* Ba2InSbSe5 (Cmc21), on the r2SCAN+rVV10 structure: r²SCAN+rVV10 with independent particles and HSE06's gap, where absorption reaches 1 per μm (remark: by direct transitions alone, 0.73 eV above the indirect gap) theoretical E_g (optical) 2.21 eV; vs measured: band gap = 1.92 eV (powder)
* hexagonal cesium arsenide (No. 185), after r2SCAN+rVV10 structural relaxation: r²SCAN+rVV10 with independent particles and HSE06's gap, where absorption reaches 1 per μm theoretical E_g (optical) 1.24 eV
* orthorhombic Ba2SmInSe5 (No. 36), after r2SCAN+rVV10 structural relaxation: r²SCAN+rVV10 with independent particles and HSE06's gap, where absorption reaches 1 per μm (remark: 4f levels left out) theoretical E_g (optical) 2.12 eV
* orthorhombic indium(I) bromide (No. 63), after r2SCAN+rVV10 structural relaxation: r²SCAN with spin-orbit coupling, by independent particles and with the shift to HSE06's gap, where absorption reaches 1 per μm (remark: by direct transitions alone, 0.50 eV above the indirect gap) theoretical E_g (optical) 1.68 eV; vs measured: band gap = 2.13 eV (an indirect exciton gap, at 2 K, by wavelength-modulated absorption, on a single crystal)
* CoGa2O4 (Imma), on the r2SCAN+U structure: r²SCAN+U with independent particles and HSE06's gap, where absorption reaches 1 per μm theoretical E_g (optical) 3.91 eV; vs measured: CoGa2O4 (spinel, Fd-3m): band gap = 3.55 eV
* lithium fluoride, based on the r2SCAN crystal structure: r²SCAN with independent particles and G0W0's gap, where absorption reaches 1 per μm theoretical E_g (optical) 14.83 eV; vs measured: optical gap = 12.61 eV (at an unstated temperature)
* perovskite barium zirconium sulfide, after r2SCAN+rVV10 structural relaxation: G0W0 and the Wannier-Mott model, for the lowest exciton, which may be dark or indirect (remark: with the binding by the Wannier–Mott model) theoretical E_g (optical) 2.03 eV; vs measured: band gap = 1.92 eV (single crystal, 295 K, band-to-band photoluminescence)
* chalcopyrite CdGeP2 (I-42d), on the r2SCAN structure: r²SCAN with spin-orbit coupling, by independent particles and with the shift to HSE06's gap, where absorption reaches 1 per μm theoretical E_g (optical) 1.83 eV; vs measured: band gap = 1.8 eV
* 1T-platinum disulfide, after r2SCAN+rVV10 structural relaxation: r²SCAN+rVV10 with independent particles and HSE06's gap, where absorption reaches 1 per μm (remark: by direct transitions alone, 0.40 eV above the indirect gap) theoretical E_g (optical) 1.62 eV; vs measured: band gap = 0.95 eV (layer-type structure)
* orthorhombic Rb2AgVS4 (No. 70), after r2SCAN+rVV10 structural relaxation: G0W0 and the Bethe-Salpeter equation, for the lowest exciton, which may be dark or indirect (remark: estimated for the indirect exciton, with the direct one at 1.78 eV) theoretical E_g (optical) 1.69 eV
* tetragonal CsAuI3 perovskite (I4/mmm), on the r2SCAN+rVV10 structure: r²SCAN+rVV10 with independent particles and HSE06's gap, where absorption reaches 1 per μm theoretical E_g (optical) 0.80 eV; vs measured: band gap = 1.31 eV
* cubic cadmium fluoride, based on the r2SCAN crystal structure: r²SCAN with independent particles and r²SCAN's gap, where absorption reaches 1 per μm (remark: by direct transitions alone, 0.75 eV above the indirect gap) theoretical E_g (optical) 4.55 eV; vs measured: band gap = 8.0 eV (approximate value)